Calculated properties

r2SCAN+D3(BJ) run on orthorhombic scandium oxyiodide in Pmmn, no. 59 finished: computed smallest direct gap = 2.559 eV
DFT (PBEsol) run on CsMg2Cd2As3 in Pmmm finished: mean electron mass = 0.09 m_e
DFT (r2SCAN) run on SrPdCuAsSb in P4/nmm finished: lattice constant a = 4.554 Å, lattice constant c = 10.15 Å, density = 7.165 g/cm³, mean distance to the nearest neighbour = 2.724 Å
vdW-DF3-opt2 run on Cu5Ge in R32, +1.5% uniaxial strain along [11-20] finished: density of states within about 0.2 eV of the Fermi level = 0.279 states/eV per atom
DFT (PBEsol) run on trigonal NiMnS2O8 in P-3m1, no. 164 finished: net moment = 0.58 μB/atom
MACE-MPA-0 (machine-learned potential) run on hexagonal Co6MnMo in P-6m2, no. 187 finished: volume = 11.4 Å³/atom
PBEsol+SOC run on cubic UNaK2F6 in Fm-3m, no. 225 (remark: doubtful) finished: density of states within about 0.2 eV of the Fermi level = 0.609 states/eV per atom
HISS run on tetragonal AgK5O2Te in P4/mmm, no. 123 finished: volume = 29.8 Å³/atom
r2SCAN+rVV10 run on tetragonal Al4GaAs5 in I-4m2, no. 119, uniaxial strain ∥ [110]: +2% finished: hole mass (harmonic mean over directions) = 0.241 m_e
LAK run on tetragonal AISe in P4_2/m, no. 84, uniaxial strain ∥ [100]: -1% finished: computed smallest direct gap = 2.936 eV; vs expt.: unstrained AgInSe2 (I-42d): band gap 1.2 eV
PET-OMAD-S (machine-learned potential) run on Hf2MoGa2 in P4/mbm finished: energy of formation = -0.43 eV/atom
PBEsol+SOC run on KTmS2 in R-3m finished: net moment = 0.44 μB/atom
HSE06+D3 run on orthorhombic C5H7F2N5 in Pnma, no. 62 finished: volume = 9.0 Å³/atom
DFT (r2SCAN) run on orthorhombic YAgBa4O6 in Cmcm, no. 63, at a pressure of 20 GPa finished: lattice constant a = 13.33 Å, lattice constant b = 5.432 Å, lattice constant c = 10.40 Å, density = 7.424 g/cm³, mean distance to the nearest neighbour = 2.239 Å, mean distance from the Y site to its 4 nearest neighbours = 2.119 Å
MACE-MPA-0 (machine-learned potential) run on monoclinic NiPd2RuSi4 in Pm, no. 6 (remark: without LO-TO splitting) finished: top optical phonon = 351 cm-1
DFT (PBEsol) run on hexagonal CdPbSe2 in P6_3mc, no. 186, uniaxial strain ∥ [11-20]: -1.5% (remark: doubtful) finished: mean electron mass = 0.25 m_e
r2SCAN+D3(BJ) run on C23H11F5Se2S2 in P-1 (remark: without LO-TO splitting) finished: top optical phonon = 3263 cm-1
DFT (r2SCAN) run on trigonal Zn4Pb3CdSe8 in P3m1, no. 156 finished: hole mass (harmonic mean over directions) = 0.453 m_e
MACE-MPA-0 (machine-learned potential) run on In4N2PAs in Cm finished: energy of formation = 0.05 eV/atom
DFT (PBEsol) run on LiICl2 in P63/mmc, at 2 GPa finished: hole mass (harmonic mean over directions) = 0.730 m_e, median energy of the optical transitions = 5.601 eV
DFT (r2SCAN) run on K2HfHF5 in Amm2, at 8 GPa finished: median energy of the optical transitions = 12.99 eV
DFT (r2SCAN) run on tetragonal Mo2W4Nb5Ta in I4mm, no. 107 finished: volume = 16.8 Å³/atom
r2SCAN+rVV10 run on SnS in P21/m, -1% biaxial strain in the (001) plane finished: volume = 23.9 Å³/atom; vs expt.: unstrained SnS (Pnma): volume 24.19 Å³/atom (diffraction)
DFT (r2SCAN) run on WTiO4 in I41md, +2.4% biaxial strain in the (001) plane, other dimensions held finished: mean distance to the nearest neighbour = 1.986 Å, shortest distance from Ti to its first shell of neighbours = 1.980 Å, longest distance from Ti to its first shell of neighbours = 2.137 Å
BEEF-vdW run on Ba2LuBiO6 in C2/m finished: mean electron mass = 0.37 m_e
DFT (PBEsol) run on stannite-type HgCu2SiTe4, uniaxial strain ∥ [100]: -2% finished: energy relative to the unstrained cell = 1.411 meV/atom, uniaxial stress, positive in tension = -0.795 GPa
LAK run on AlB2-type chromium diboride, uniaxial strain ∥ [0001]: +0.5% finished: density of states within about 0.4 eV of the Fermi level = 0.442 states/eV per atom, largest spin moment on one atom = 2.247 μB; vs expt.: unstrained CrB2 (hexagonal C32 (AlB2-type), P6/mmm): ordered moment 0.5 μB (single crystal, for Cr, neutron scattering)
r2SCAN+rVV10 run on As4SeS in P-3m1 finished: volume = 21.5 Å³/atom
DFT (LDA) run on chalcopyrite AgAlSe2 in I-42d, +0.5% uniaxial strain along [001] finished: computed smallest direct gap = 0.998 eV; vs expt.: unstrained AgAlSe2 (chalcopyrite, I-42d): band gap 2.55 eV
DFT (r2SCAN) run on tetragonal Sn2InCo4Sb in I4/mmm, no. 139 (remark: without LO-TO splitting) finished: top optical phonon = 234 cm-1
DFT (r2SCAN) run on orthorhombic Ag2Cs4AsSb in Amm2, no. 38 finished: computed band gap = 1.34 eV
DD-PBE0 run on rhombohedral COSe in R3m, no. 160 finished: computed smallest direct gap = 7.464 eV